Calculated properties

Hf2InNb [Cmcm, #63] was studied in PET-OMat-S (machine-learned potential), where its atomic volume equals 20.9 Å3/atom.
Pt7Cu [Fm-3m] was studied in vdW-DF-cx, where its average DOS within approximately ±0.2 eV of the Fermi level equals 1.242 states/eV per atom.
Hf2Zn3Al3 [Pmmm] was studied in PET-OMat-S (machine-learned potential), where its formation energy equals -0.36 eV atom⁻¹. Experiment gives Hf2Zn3Al3 (alloy, Pm-3m) a formation enthalpy of -360.8 kJ/mol (300 K, direct drop calorimetry).
Al4AsB2N4P [Cm, #8] (on the lattice of Ga4B2N4AsP) was studied in HSE06, where its calculated lowest direct bandgap equals 2.028 eV and its directionally averaged hole effective mass (harmonic mean) equals 0.413 m0.
Within PBEsol, IrLaPb2 [Cmcm, #63] is found to have an atomic volume of 26.4 Å3/atom.
AuBi2LaZn [P3m1, #156] was studied in PET-OMat-S (machine-learned potential), where its K_0 equals 41 GPa.
Within DD-r²SCANH, BrCs2IO8 [I-4m2, #119] is found to have a calculated lowest direct bandgap of 7.193 eV.
Within HISS, rock-salt PbTe [Fm-3m] (+2.4% shear strain between [110] and [001]) is found to have a calculated electronic band gap of 1.08 eV. As measured, unstrained PbTe (cubic, Fm-3m) has a band gap of 0.31 eV (298 K).
Within evGW0@PBEsol, C8H4N2S2 [P21/c, #14] is found to have a calculated lowest direct bandgap of 5.191 eV.
Al2FeNb6 [P-62m, #189] was studied in r2SCAN, where its mass per unit volume equals 7.304 g/cm^3, its average distance from each atom to its closest neighbor equals 2.625 Å, its lattice parameter a equals 7.285 Å, its lattice parameter c equals 3.300 Å and its mean distance between the aluminum site and the 9 closest atoms equals 2.759 Å.
Ag4Ba2InSi3 [P-4m2, #115] was studied in mBEEF, where its average DOS within approximately ±0.2 eV of the Fermi level equals 0.455 states/eV per atom.
ClO4Sb2Sc [P4/mmm, #123] was studied in HSE06, where its electron effective mass equals 0.28 m0.
S3TeTi2 [P3m1, #156] (at 2 GPa) was studied in r²SCAN+rVV10, where its atomic volume equals 20.2 Å3/atom.
W8Re [I4/mmm] was studied in r2SCAN, where its C33 equals 554.3 GPa, its C44 equals 163.8 GPa, its Poisson's ratio (Hill) equals 0.283, its longitudinal sound velocity v_l (polycrystalline) equals 5.324 km/s, its isotropic aggregate V_S equals 2.926 km/s and its Debye temperature derived from elastic moduli equals 387.2 K.
Al5AsGa3P7 [R3m, #160] was studied in r2SCAN, where its atomic volume equals 20.7 Å3/atom.
AuCa2LaTe4 [P2/m, #10] was studied in PBEsol, where its formation energy equals -1.16 eV atom⁻¹.
Within HSE06, AsCaMgPSr [Cmc21, #36] (+1.2% biaxial strain in the (100) plane) is found to have a d_max from Mg to its first coordination shell of 2.774 Å and a relative change in the (100) interplanar spacing of -0.640 %.
As3Ga4P5Sb4 [Pmm2, #25] (on the lattice of Ga4Al4P5As3) was studied in r2SCAN, where its average DOS within approximately ±0.4 eV of the Fermi level equals 0.382 states/eV per atom.
Within r2SCAN, CoGePdSi3 [R3m, #160] is found to have an atomic volume of 14.6 Å3/atom.
Within r²SCAN+rVV10, Zr8SiC3 [R-3m] is found to have an average DOS within approximately ±0.4 eV of the Fermi level of 0.504 states/eV per atom.
orthorhombic silicon monophosphide [Cmc21, #36] was studied in HSE12s, where its calculated electronic band gap equals 1.79 eV. Experiment gives it a band gap of 1.71 eV.
Within r2SCAN, Cs2H6Pd [Fm-3m, #225] is found to have a C44 of 5.47 GPa, a Poisson's ratio (Hill) of 0.321, a longitudinal sound velocity v_l (polycrystalline) of 2.431 km/s, an isotropic aggregate V_S of 1.248 km/s and a Debye temperature derived from elastic moduli of 152.7 K.
Within MACE-MPA-0 (machine-learned potential), U2Cu2In [P4/mbm] (remark: not the ground state) is found to have a C11 of 56.67 GPa, a C12 of 133.2 GPa, a C13 of 58.01 GPa, a C33 of 150.0 GPa and a C44 of 47.24 GPa.
Within HSE06, Hf3ZrSb2As2 [P3m1] is found to have a calculated electronic band gap of 0.00 eV.
Within PBEsol, LaCdIn5 [P4/mmm] is found to have a formation energy of -0.26 eV atom⁻¹.
Within r2SCAN, AgAsF4 [P4/mmm, #123] is found to have an electron effective mass of 0.50 m0.
GaRu2Sc3 [P4/mmm, #123] was studied in r2SCAN, where its average DOS within approximately ±0.2 eV of the Fermi level equals 0.465 states/eV per atom.
Within r²SCAN+rVV10, Ge2O3 [Pnma, #62] is found to have an electron effective mass of 0.85 m0.
PbSnSeTe [Pmm2] (+2.4% biaxial strain in the (001) plane) was studied in r2SCAN, where its atomic volume equals 32.4 Å3/atom.
Co2IrNi2 [C2/m, #12] was studied in PBEsol, where its average DOS within approximately ±0.2 eV of the Fermi level equals 1.346 states/eV per atom, its spin polarization near the Fermi level equals -33.99 % and its largest single-site spin moment (m_max) equals 1.588 μ_B.
Ga2O6PtSn [R3, #146] was studied in PBEsol (remark: without LO-TO splitting), where its highest optical phonon frequency at Γ equals 557 cm^-1.
Ce2PdGe [P21/m] was studied in PBEsol, where its net spin moment equals 0.37 μB per atom.